Calculated properties

1. orthorhombic magnesium difluoride (space group Imma), substitutional Bi on the Mg site (BiMg), 1-in-8 replacement: HSE06@PBE calculated largest energy gap near the Fermi level 4.887 eV, calculated HOMO-LUMO gap 1.918 eV, total magnetic moment per cell 1 Bohr magnetons, largest atomic spin magnetic moment 0.320 Bohr magnetons; vs expt.: undoped MgF2 (P42/mnm): band gap = 12.0 eV
2. Zn2PBr (space group R3m), sheet, 4 layers: PET-OMat-S+D3(BJ) (machine-learned potential) cleavage energy 0.31 J/m^2
3. monoclinic Sn3GeSi2N8 (space group Pm): AM05 (remark: doubtful: it includes the strain energy of another functional's geometry) ΔH_f -0.15 eV atom⁻¹
4. orthorhombic Si2CGe (space group Pmn21), (1 0 0) surface, thickness t = 8.4 Å: PBE ionization potential 4.86 eV
5. 1T-nickel ditelluride, substitutional Pb on the Ni site (PbNi), 1-in-9 replacement: BLYP (remark: doubtful: it includes the strain energy of another functional's geometry) ΔE_sub 0.82 eV
6. tetragonal thorium oxide selenide (space group P4/nmm), (1 0 0) surface, thickness t = 8.0 Å: r2SCAN electron affinity 2.68 eV
7. RhCo2, (001) thin film, parent-cubic {110} orientation, thickness of about 12 Å, with replacement of the outermost cobalt by platinum: PBEsol work function 5.38 eV
8. Mo4Te3SSe4, 2D sheet: PBEsol (remark: doubtful) electron affinity 3.65 eV
9. monoclinic indium sulphide (space group Cm): r²SCAN+SOC mean atomic volume 26.8 Å^3/atom; vs expt.: In2S3 (R-3c): volume = 21.83 Å³/atom (diffraction)
10. orthorhombic dizinc stannate (space group Pbam), (0 1 0) surface, thickness t = 9.7 Å: r2SCAN calculated lowest direct bandgap 2.074 eV
11. cubic MnV3Fe4Co4Si4 (space group P-43m): PBE magnetic moment per atom 0.62 Bohr magnetons per atom
12. SnSSe (space group P3m1), sheet, 3 layers: HSE06@PBE calculated band gap 1.33 eV; vs expt.: SnSSe (alloy, P-3m1): band gap = 1.59 eV (nanostructure, diffuse reflectance)
13. monoclinic W3ReS6Se2 (space group Cm), 2D sheet, thickness 1 layer: WC (remark: doubtful) work function 4.10 eV
14. monoclinic barium tellurite (space group P21/m): SevenNet-0+D3(BJ) (machine-learned potential) mean atomic volume 18.8 Å^3/atom; vs expt.: volume = 18.76 Å³/atom (diffraction)
15. trigonal Hf2TiC3 (space group P-3m1), (10-10) surface, thickness t = 8.4 Å: PBE surface energy γ 3.82 J/m^2
16. tungsten telluride, substitutional In on the W site (InW) in a sheet, 8.33% In doping: PBEsol work function 4.67 eV